## monoclinic CaFeOS (P21, #4), +2.4% biaxial strain parallel to (100)
HSE06 results
calculated band gap: 2.91 eV
experiment: unstrained CaFeOS (polar hexagonal layered, CaZnOS type, P63mc): band gap = 1.43 eV (powder, diffuse reflectance UV-visible spectroscopy)

## orthorhombic NiAl2 (Cmcm, #63)
r2SCAN+SOC results
volume: 13.1 Å³ per atom